DFT results

r2SCAN with spin–orbit coupling gives holes in orthorhombic Sc2HfS5 in #63 a peak τ-scaled power factor σS²/τ at room temperature of 6.0 ×10¹⁰ W/(m K² s), a peak τ-scaled power factor σS²/τ at 600 K of 16 ×10¹⁰ W/(m K² s) and a peak τ-scaled power factor σS²/τ at 900 K of 27 ×10¹⁰ W/(m K² s). r2SCAN+U gives trigonal CrTiAsO6 in #163 an rms vibrational amplitude of chromium along a single axis at T = 0 K of 0.036 Å, an rms vibrational amplitude of titanium along a single axis at T = 0 K of 0.039 Å, an rms vibrational amplitude of arsenic along a single axis at T = 0 K of 0.032 Å and an rms vibrational amplitude of oxygen along a single axis at T = 0 K of 0.050 Å. HSE06 with spin–orbit coupling predicts that monoclinic Ge3SeS2 in #11 has an intrinsic carrier concentration ni at T = 600 K of 7.8e+15 cm^-3 and an intrinsic carrier concentration ni at T = 900 K of 2.9e+17 cm^-3. HSE06 with spin–orbit coupling predicts that rhombohedral Ag3Bi3SnSe8 in #166 has an intrinsic S at room temperature of 169 μV K⁻¹, an intrinsic S at 600 K of 83 μV K⁻¹ and an intrinsic S at 900 K of 79 μV K⁻¹. r2SCAN+U predicts that orthorhombic Al4VO7 in #63 (calculated at 300 K) has a 50% quantile of the κL-weighted phonon frequency distribution for a 100 nm grain size of 130 cm⁻¹ and a 90% quantile of the κL-weighted phonon frequency distribution for a 100 nm grain size of 370 cm⁻¹. r2SCAN with spin–orbit coupling predicts that holes in monoclinic SrO2 in #15 has a thermopower at room temperature for a doping level of 1e+18 cm⁻³ of 796 μV K⁻¹, a thermopower at room temperature for a doping level of 1e+19 cm⁻³ of 598 μV K⁻¹, a thermopower at room temperature for a doping level of 1e+20 cm⁻³ of 401 μV K⁻¹ and a thermopower at room temperature for a doping level of 1e+21 cm⁻³ of 212 μV K⁻¹. r2SCAN+U gives rhombohedral La2NiCoO6 in #148 (calculated at 600 K) a median mean free path of heat-carrying phonons of 2.1 nm, a median phonon group velocity (heat-carrying modes) of 2.5 km s⁻¹ and a τ_median of heat-conducting phonons of 1.1 ps. r2SCAN and r2SCAN+rVV10 gives beta-SnSe (remark: has imaginary modes) an ε∞ of 22.0, a RI of 4.69, a birefringence magnitude of 1.521, a sub-bandgap reflectance of 0.420, an electronic part of the polarisability (αel) of 11.0 Å³ per formula unit and a wavenumber of the highest-lying longitudinal polar phonon of 195 cm⁻¹. When SnSe (Pnma) is measured, the electronic permittivity is 18 (single crystal, along b, 295 K, far-infrared reflectance) and the refractive index is 3.595 (long-wavelength limit, n infinity). r2SCAN+U+rVV10 gives α-VO(SO4) (calculated at 300 K) a median vg of heat-carrying phonons along the direction of lowest κ of 2.0 km s⁻¹ and a median τ of heat-carrying phonons along the direction of lowest κ of 6.8 ps. r2SCAN with spin–orbit coupling predicts that holes in C14H18CdO12S2 in P-1 (remark: The holes are so heavy that they may hop rather than move in bands, which the calculation assumes) has a thermopower at 600 K for a doping level of 1e+18 cm⁻³ of 744 μV K⁻¹, a thermopower at 600 K for a doping level of 1e+19 cm⁻³ of 546 μV K⁻¹, a thermopower at 600 K for a doping level of 1e+20 cm⁻³ of 348 μV K⁻¹ and a thermopower at 600 K for a doping level of 1e+21 cm⁻³ of 151 μV K⁻¹. r2SCAN+rVV10 gives tetragonal In2AlSb3 in #119 an rms vibrational amplitude of indium in the c direction at 298 K of 0.121 Å, an rms displacement of In perpendicular to c at 298 K of 0.122 Å, an rms vibrational amplitude of aluminum in the c direction at 298 K of 0.114 Å, an rms displacement of Al perpendicular to c at 298 K of 0.112 Å, an rms vibrational amplitude of antimony in the c direction at 298 K of 0.110 Å and an rms displacement of Sb perpendicular to c at 298 K of 0.109 Å. DFT (PBEsol) predicts that tetragonal TiFePt2 in #139 has a plasma frequency of the majority-spin carriers of 3.3 eV, a majority-spin DOS at EF of 0.22 per eV per atom, an e–ph coupling parameter λ_maj of majority-spin electrons of 0.17, a spin-resolved λtr for the majority channel of 0.20, a minority-spin plasma energy of 3.6 eV and a N(EF) for minority spin of 0.36 per eV per atom. HSE06 with spin–orbit coupling predicts that electrons in SrS2 in I4/mcm has a thermopower at 600 K for a doping level of 1e+18 cm⁻³ of -682 μV K⁻¹, a thermopower at 600 K for a doping level of 1e+19 cm⁻³ of -484 μV K⁻¹, a thermopower at 600 K for a doping level of 1e+20 cm⁻³ of -291 μV K⁻¹ and a thermopower at 600 K for a doping level of 1e+21 cm⁻³ of -129 μV K⁻¹. DFT (r2SCAN) gives monoclinic KEuSiS4 in #4 (calculated at 300 K) a κL of 0.74 W m⁻¹ K⁻¹, an isotopically pure κph of 0.74 W m⁻¹ K⁻¹, a lattice thermal conductivity at a grain size of 100 nm of 0.59 W m⁻¹ K⁻¹, a phonon thermal diffusivity of 0.51 mm²/s, an isochoric heat capacity per unit volume of 1.43 MJ/(m³ K) and a heat-capacity-weighted anharmonic linewidth (% of frequency) of 3.7. DFT (r2SCAN) predicts that cubic Ca6Si2O in #225 (remark: has imaginary modes) has a minimum phonon frequency (negative if imaginary) of -68 cm⁻¹, a largest phonon frequency in the Brillouin zone of 387 cm⁻¹ and a highest LO phonon frequency at Γ of 386 cm⁻¹. DFT (r2SCAN) gives monoclinic Sr2InRuO6 in #14 (calculated at 600 K) a κL of 2.0 W m⁻¹ K⁻¹, an isotopically pure κph of 2.0 W m⁻¹ K⁻¹, a lattice thermal conductivity at a grain size of 100 nm of 1.8 W m⁻¹ K⁻¹, a phonon thermal diffusivity of 0.68 mm²/s, an isochoric heat capacity per unit volume of 3.00 MJ/(m³ K) and a heat-capacity-weighted anharmonic linewidth (% of frequency) of 6.7.